First-principles data

Q: What does MACE-MPA-0 (machine-learned potential) give for CuAu-ordered CuInS2 (P-4m2)?
A: The energy of formation is -0.5 eV per atom.
In experiments on CuInS2 (I-42d), the formation enthalpy is -222 kJ/mol (give or take 0.034, from 902 to 1,110 K, by Knudsen-cell mass spectrometry).

Task: estimate the r2SCAN result for Ta3NbSe3S3 (Pm, #6).
Answer: energy of formation -1.0 eV per atom

Task: estimate the SevenNet-l3i5 (machine-learned potential) result for In8Sn (I4/mmm).
Answer: energy of formation 0.0 eV per atom

Q: What does PET-MAD-S 1.6 (machine-learned potential) give for MoIr5Al4 (P4/mmm, #123)?
A: The energy of formation is -0.9 eV per atom.

Task: estimate the LDA result for Y2Ni2Sn (Immm, #71) (remark: doubtful: it includes the strain energy of another functional's geometry).
Answer: energy of formation -0.6 eV per atom

Q: What does r²SCAN+rVV10 give for PtTeCl2 (P-1)?
A: The energy of formation is -0.6 eV per atom.

Task: estimate the MACE-MPA-0 (machine-learned potential) result for Ba2HfOS3 (Immm, #71).
Answer: energy of formation -2.3 eV per atom

Task: estimate the PET-OMat-S (machine-learned potential) result for Fe6Co2Pt (Immm, #71).
Answer: energy of formation -0.1 eV per atom